Task: estimate the PBE result for a C_N center (site 7 of 7) in V2W5N7 (Amm2) (14.3% C).
Answer: lattice parameter along the a axis 2.810 Å, cell parameter along the b axis 2.863 Å, lattice constant c 34.49 Å, mean dopant-site bond length (CN = 6) 2.181 Å and volumetric strain based on volume per atom 0.202 %

Q: What does r2SCAN give for SnSiGe2 (I-42d)?
A: The lattice parameter along the a axis is 5.836 Å, the lattice constant c is 11.58 Å, the mass per unit volume is 4.920 g/cm3, the mean NN distance is 2.468 Å and the shortest distance between non-H atoms is 2.411 Å.

Task: estimate the PBEsol result for TiCoNi2Al2 (Amm2).
Answer: lattice parameter along the a axis 2.839 Å, cell parameter along the b axis 4.153 Å, lattice constant c 12.29 Å, mass per unit volume 6.378 g/cm3, mean NN distance 2.459 Å and closest atom–atom distance 2.399 Å

Q: What does PBEsol give for alumotantite (aluminum orthotantalate)?
A: The lattice parameter along the a axis is 4.474 Å, the cell parameter along the b axis is 11.30 Å, the lattice constant c is 4.767 Å, the mass per unit volume is 7.495 g/cm3, the mean NN distance is 1.891 Å and the closest atom–atom distance is 1.878 Å.
As measured, AlTaO4 (Pbcn) has a = 4.473, b = 11.308, c = 4.775 Å (diffraction, on the paper's own axes) and a density of 7.47 g/cm³ (alumotantite).

Task: estimate the r2SCAN result for fluorite-type cobalt disilicide (Fm-3m).
Answer: lattice parameter along the a axis 5.313 Å
Measurements on CoSi2 (Fm-3m) find a = 5.376 Å (fluorite type).

Task: estimate the PBE result for GeSiO4 (C2).
Answer: lattice parameter along the a axis 7.061 Å, cell parameter along the b axis 7.971 Å, lattice constant c 7.090 Å and lattice angle β of the conventional cell 102.0 deg

Q: What does r2SCAN give for Ta4C3 (R3m)?
A: The lattice parameter along the a axis is 3.121 Å and the lattice constant c is 30.69 Å.

Q: What does r2SCAN give for a Si_Al center in G-phase MnAl12 (1 in 24)?
A: The lattice parameter along the a axis is 7.394 Å, the mean dopant-site bond length (CN = 11) is 2.737 Å and the volumetric strain based on volume per atom is -0.581 %.

Task: estimate the PBEsol result for B2 caesium chloride.
Answer: lattice parameter along the a axis 4.063 Å, mass per unit volume 4.168 g/cm3, mean NN distance 3.519 Å and average distance from Cl to its 8 nearest neighbors 3.519 Å
When it is measured, a = 4.123 Å (CsCl type, 298 K) and the density is 3.988 g/cm³ (single crystal, 298 K).

Task: estimate the PBEsol result for 3C-SiC (F-43m).
Answer: lattice parameter along the a axis 4.359 Å, mass per unit volume 3.215 g/cm3, mean NN distance 1.888 Å and average distance from Si to its 4 nearest neighbors 1.888 Å
When SiC (F-43m) is measured, a = 4.36 Å (3C, 300 K) and the density is 3.2 g/cm³ (3C, 300 K).

Task: estimate the PBEsol result for CdZn3S3Se (Cm).
Answer: lattice parameter along the a axis 25.79 Å, cell parameter along the b axis 3.906 Å and lattice constant c 6.781 Å

Q: What does PBEsol give for LuSc2F9 (Cmmm)?
A: The lattice parameter along the a axis is 5.794 Å, the cell parameter along the b axis is 17.39 Å and the lattice constant c is 4.115 Å.

Task: estimate the r2SCAN result for an As_Si center (3-fold site) in WRuSi (P31m) (1 in 9).
Answer: lattice parameter along the a axis 6.160 Å, lattice constant c 3.842 Å, mean dopant-site bond length (CN = 3) 2.350 Å and volumetric strain based on volume per atom 0.691 %

Q: What does PBEsol give for a Sn_Ga center in gallium mononitride (Cmc2_1) (under -1.2% of biaxial strain in the (11-20) plane, 1 in 16)?
A: The lattice parameter along the a axis is 3.262 Å, the cell parameter along the b axis is 5.444 Å, the lattice constant c is 5.121 Å, the mean dopant-site bond length (CN = 4) is 2.080 Å and the volumetric strain based on volume per atom is 1.696 %.

Q: What does PBE give for a N_C center (next to 1 Si) in PbSiC2 (P3m1) (25% N)?
A: The lattice parameter along the a axis is 3.298 Å, the lattice constant c is 13.00 Å, the average distance from the impurity site to its closest neighbour is 1.737 Å and the volumetric strain based on volume per atom is 6.220 %.

Q: What does r2SCAN give for nickel orthogermanate (I4_1/amd)?
A: The lattice parameter along the a axis is 5.817 Å and the lattice constant c is 8.226 Å.